Computed values

* rhombohedral TiSnPtS$_{6}$ (space group R3): PET-MAD-S 1.6+D3(BJ) (machine-learned potential) volume 20 Å^3/atom
* Y2CuAl3 (space group P3m1): DFT (r2SCAN) volume 21 Å^3/atom
* tetragonal SnB$_{2}$Se$_{4}$ (space group I422): rMS-RPBEl volume 22 Å^3/atom
* orthorhombic ordered BaHf$_{0.5}$Zr$_{0.5}$Au$_{2}$Ga$_{2}$ (space group Imm2): BEEF-vdW volume 24 Å^3/atom
* Sc2Se2Te (space group Immm), at 1 GPa: DFT (r2SCAN) volume 27 Å^3/atom
* γ-GaSe (space group R3m), +2% uniaxial strain along [1-100]: rVV10 volume 26 Å^3/atom; vs observed: unstrained GaSe (P63/mmc): volume = 24.24 Å³/atom (diffraction)
* tetragonal AgAu$_{2}$InSb$_{2}$ (space group P$\bar{4}$m2): DFT (r2SCAN) volume 24 Å^3/atom
* TaSTe (space group F-43m): hybrid DFT (HSE06) volume 25 Å^3/atom
* monoclinic SnPbS$_{4}$ (space group P2$_{1}$/c): DFT (r2SCAN) volume 27 Å^3/atom
* tetragonal HfTiMnCo (space group P4mm): OFR2 volume 14 Å^3/atom
* Fr3CsPt2H4 (space group Amm2): hybrid DFT (HSE06) volume 28 Å^3/atom
* Au2Ni4MnMgN2 (space group #139), -2% (100) biaxial strain: DFT-PBEsol (remark: not the ground state) volume 11 Å^3/atom
* triclinic ScInSnAl (space group P$\bar{1}$): HISS volume 21 Å^3/atom
* tetragonal ordered PbS$_{0.5}$Se$_{0.25}$Te$_{0.25}$ (space group P4mm), +3% uniaxial deformation along [100]: DFT (r2SCAN) volume 30 Å^3/atom
* tetragonal CaAgGa$_{3}$ (space group I$\bar{4}$m2): DFT (r2SCAN) volume 20 Å^3/atom
* 6H-ZnS (space group P6$_{3}$mc), external pressure of 1.5 GPa: MACE-MPA-0 (machine-learned potential) volume 20 Å^3/atom; vs observed: ZnS (16-layer polytype, P63mc) at ambient pressure: volume = 19.78 Å³/atom (diffraction)
* rhombohedral KNbO3 (space group R3m): SevenNet-l3i5 (machine-learned potential) volume 14 Å^3/atom; vs observed: KNbO3 (P4mm): volume = 12.98 Å³/atom (diffraction)
* orthorhombic Pt$_{2}$AuZn (space group Pmm2): DFT-PBEsol volume 15 Å^3/atom
* tetragonal AgInTe$_{2}$ (space group I$\bar{4}$2d), +0.75% uniaxial deformation along [110]: DFT-PBEsol volume 33 Å^3/atom; vs observed: unstrained AgInTe2 (I-42d): volume = 33.02 Å³/atom (diffraction)
* NiAs-type MgS (space group P63/mmc): DFT (r2SCAN) volume 18 Å^3/atom; vs observed: MgS (Fm-3m): volume = 17.61 Å³/atom (diffraction)
* rhombohedral BaNi$_{2}$Cd (space group R$\bar{3}$m): r2SCAN+rVV10 volume 22 Å^3/atom
* CSi3 (space group P-3m1): hybrid DFT (HSE06) volume 15 Å^3/atom
* hexagonal LiO (space group P6$_{3}$/mmc), ε$_{biax}$ = +1.6% in the (0001) plane: DFT-PBEsol volume 8 Å^3/atom; vs observed: unstrained LiO (P63/mmc): volume = 8.47 Å³/atom (diffraction)
* Ra2LaMoO6 (space group Fm-3m), -1% biaxial strain in the (001) plane: hybrid DFT (HSE06) volume 16 Å^3/atom